We ran LAK on calcium hafnium nitride (CaHfN₂) (I4̄2d) and found that its directionally averaged hole effective mass (harmonic mean) is 1.385 m_e. When Sn3VS7Te (P3m1) is calculated with r2SCAN+D3(BJ), the density of electronic states g(E) within roughly 0.4 eV on either side of the Fermi level is 0.191 states/eV per atom, the spin polarization near the Fermi level is 69.89 % and the largest atomic spin magnetic moment is 1.491 μB. When zirconium niobium carbide (ZrNb₂C) (Cmmm) is calculated with LDA (remark: doubtful: it includes the strain energy of another functional's geometry), the E_form is -0.4 eV atom⁻¹. When HfGeO4 (I41/a) (+2.4% biaxial strain in the (001) plane, other dimensions held) is calculated with HSE06+BSE, the lowest direct exciton binding energy is 0.396 eV, the excitation energy of the lowest-lying bright excitonic state is 5.434 eV and the n_BSE(589 nm) is 2.134. When Ga₆PSb₅ (P3m1) is calculated with PBEsol (remark: metallic, and in good metals electrons carry most of the heat; the lattice part leaves out scattering by electrons, so may be too high), the softest optical mode frequency at q = 0 (negative if unstable) is 29.41 cm-1, the orientation-averaged phonon thermal conductivity at room temperature is 13.86 W/m·K, the lattice thermal conductivity perpendicular to the c axis at room temperature is 15.61 W/m·K and the average lattice thermal conductivity of the isotopically pure crystal at room temperature is 14.11 W/m·K. When CuCaCN (P4/nmm) is calculated with HSE06, the calculated energy gap is 0.0 eV. When PoGa₂Se₄ (I4/m) is calculated with r2SCAN+D3(BJ), the volume per atom is 26 Å3/atom. When ZrAuCuIn intermetallic (F4̄3m) is calculated with r2SCAN, the volume per atom is 18 Å3/atom. We ran SevenNet-0 (machine-learned potential) on Ti₂Ta₂GeSi (P4mm) and found that its compression modulus is 185 GPa. When zirconium nickel silicide (ZrNiSi₄) (R3̄m) is calculated with r2SCAN, the volume per atom is 16 Å3/atom. When potassium sodium aluminum silicide (KNaAl₂Si₂) (P4mm) is calculated with MACE-MPA-0 (machine-learned potential), the volume per atom is 23 Å3/atom. We ran PBEsol on NiSbO₂ (C222₁) (+3% uniaxial strain along [100]) and found that its density of electronic states g(E) within roughly 0.2 eV on either side of the Fermi level is 0.198 states/eV per atom, its spin polarization near the Fermi level is -71.27 %, its largest atomic spin magnetic moment is 0.933 μB, its total energy per atom referenced to zero strain is 3.324 meV atom⁻¹ and its uniaxial stress (tension positive) is 2.714 GPa. We ran r2SCAN on ZrMg₂Ga intermetallic (I4/mmm) and found that its ρ is 4.245 g/cm^3, its average distance from each atom to its closest neighbor is 2.854 Å, its unit cell dimension a is 4.036 Å, its unit cell dimension c is 10.06 Å and its average nearest-neighbor distance at the 12-coordinate Mg site is 3.101 Å. We ran r2SCAN on Sb2SO6 (C2/c) (remark: doubtful: two programs disagree under PBEsol) and found that its unit-cell edge length b is 4.717 Å and its unit cell dimension c is 8.862 Å. When rhombohedral perovskite NbKO₃ (+1.5% uniaxial strain along [11-20]) is calculated with r2SCAN, the unit cell dimension c is 6.971 Å, the ρ is 4.565 g/cm^3, the average distance from each atom to its closest neighbor is 2.067 Å, the minimum first-shell distance around O is 1.872 Å, the longest center-to-vertex distance in the O coordination polyhedron is 2.203 Å and the strain averaged over the two transverse directions is -0.409 %. When unstrained NbKO3 (orthorhombic, Amm2) is measured, the density is 4.617 g/cm³. We ran DD-r2SCANH on magnesium titanium fluoride (MgTiF₆) (Fm3̄m) and found that its calculated Eg (direct) is 10.65 eV. When strontium aluminum niobium oxide (Sr₂AlNbO₆) (I4/m) (+2.4% uniaxial strain along [110]) is calculated with BEEF-vdW (remark: doubtful), the calculated Eg (direct) is 2.928 eV. We ran PET-MAD-S 1.6 (machine-learned potential) on BaSrCa₂Sn₂ intermetallic (Pmn2₁) and found that its modulus of rigidity (Hill average) is 17.96 GPa, its Young's modulus (Voigt–Reuss–Hill average) is 45.01 GPa, its highest Γ-point phonon frequency of the simulation cell is 180.2 cm-1, its energy of mixing ΔE_mix (reference states: BaCaSn and SrCaSn, both in space group Pnma) is 3.776 meV atom⁻¹, its Voigt-Reuss-Hill Poisson ratio ν_VRH is 0.253 and its longitudinal wave velocity of the polycrystalline aggregate is 3.635 km/s. We ran mBEEF on potassium lithium telluride (KLiTe) (P4/nmm) and found that its volume per atom is 30 Å3/atom. Experimentally, KLiTe (P4/nmm) has a volume of 30.12 Å³/atom (diffraction). We ran HSE06 on alpha-cristobalite SiO₂ (P4₁2₁2) and found that its volume per atom is 15 Å3/atom. When it is measured, the volume is 14.36 Å³/atom (301 K, diffraction). We ran PBEsol on lithium strontium lanthanum selenide (LiSr₂LaSe₄) (P2/m) and found that its softest optical mode frequency at q = 0 (negative if unstable) is 45.87 cm-1, its average high-frequency dielectric constant is 6.080 and its directionally averaged long-wavelength refractive index is 2.466. We ran PBEsol on AlSb3Nb4O16 (P1) (remark: doubtful: the cell isn't fully relaxed) and found that its directionally averaged hole effective mass (harmonic mean) is 3.215 m_e, its modulus of rigidity (Hill average) is 33.79 GPa, its Young's modulus (Voigt–Reuss–Hill average) is 81.67 GPa, its Voigt-Reuss-Hill Poisson ratio ν_VRH is 0.209 and its longitudinal wave velocity of the polycrystalline aggregate is 4.171 km/s. When Mg2AuSn (P4/mmm) is calculated with LDA, the ⟨vF⟩ is 10.87 10⁵ m/s. When CdCaOSe (P6₃mc) is calculated with HSE06 (remark: without LO-TO splitting), the highest-frequency Γ mode without LO–TO splitting is 545 cm-1.